Compound & Symmetry & experiment & Method & Result \\
\hline
orthorhombic Zn2SrP2 & Pnma & Zn2SrP2 (P-3m1): band gap 1.7 eV (powder, diffuse reflectance) & r2SCAN meta-GGA & calculated band gap 0.94 eV \\
tetragonal Tl4Ca5F2 & I4/mmm & - & r²SCAN+rVV10 & current spin polarisation (positive for majority spin) 0.0 %; rms Fermi velocity 8.41 10⁵ m/s; min. plasma freq. over all directions 1.65 eV; ρ_0λ 18.8 10⁻¹⁶ Ω m²; resistivity × electron MFP, best axis 13.5 10⁻¹⁶ Ω m²; resistivity–mean free path product along the least favorable axis 88.6 10⁻¹⁶ Ω m² \\